Computed values

At the PET-MAD-S 1.6 (machine-learned potential) level, Zn5S2Se2Te in I4mm, tetragonal (remark: without LO-TO splitting) shows an ω_max(Γ) of 331 cm-1.

According to DFT-PBEsol, RbInCu2O4 in Amm2 has a computed bandgap of 0.00 eV.

According to WC, SnSi5C6 in P31m, trigonal has a hole effective mass mh* harmonically averaged over directions of 0.662 m₀.

According to DFT (LDA), rock-salt NdSe in Fm-3m has an electronic DOS in a window of about ±0.2 eV centered on the Fermi energy of 2.582 states/eV per atom, a mean Fermi speed of 0.849 10⁵ m/s, a spin polarisation near the Fermi level of 92.46 % and a largest local spin magnetic moment μ_spin of 3.845 μB. Experimentally, it has an ordered moment of 1.57 μB (cubic, for Nd, 4.2 K).

At the DFT-PBEsol level, zinc-blende ZnSe (+1.5% (001) biaxial strain) shows a strain energy of 1.975 meV per atom and a ⟨σ∥⟩ (tension positive) of 1.077 GPa.

At the DFT-r2SCAN level, Ag2CoSn in Fm-3m shows a volume per atom of 17.0 Å^3/atom.

According to PET-MAD-S 1.6 (machine-learned potential), SnZn2SiO6 in R3, rhombohedral (+1% (11-20) biaxial strain) has a strain energy of 2.340 meV per atom and a ⟨σ∥⟩ (tension positive) of 3.760 GPa.

At the DFT (LDA) level, HfSnS2Se2 in P3m1 shows an E_form of -1.01 eV/atom.

According to DFT-PBEsol, HgMgSeTe in P3m1, trigonal has a volume per atom of 30.9 Å^3/atom.

According to DFT-PBE, InAlP2 in Ima2 has an energy difference ΔE with respect to the P-4m2 ordered configuration of 7.379 meV per atom.

At the DFT-PBEsol level, VLiK2S4 in Fddd, orthorhombic (+2% (001) biaxial strain) shows an a of 5.879 Å, a length of lattice vector b of 12.84 Å, a c lattice constant of 21.67 Å, a D_calc of 2.147 g/cm³, a mean nearest-neighbor separation of 2.455 Å and a minimum distance from V to its nearest neighbors of 2.150 Å.

At the DFT-r2SCAN level, rock-salt SiC in Fm-3m shows an electronic DOS in a window of about ±0.2 eV centered on the Fermi energy of 0.102 states/eV per atom.

At the DFT-PBEsol level, AlTa in P4/mmm, tetragonal (remark: without LO-TO splitting) shows an ω_max(Γ) of 304 cm-1.

At the DFT-r2SCAN level, CuCrS2 in R3m shows a volume per atom of 16.3 Å^3/atom. In the lab, it shows a volume of 16.35 Å³/atom (diffraction).

At the PBE+D3(BJ) level, ZrWSSe3 in P3m1, trigonal (at the lattice parameters of WMoSSe3) shows an electronic DOS in a window of about ±0.2 eV centered on the Fermi energy of 0.389 states/eV per atom.

At the rev-vdW-DF2 level, WNb3Ti2N6 in P3m1, trigonal shows an electronic DOS in a window of about ±0.4 eV centered on the Fermi energy of 0.451 states/eV per atom.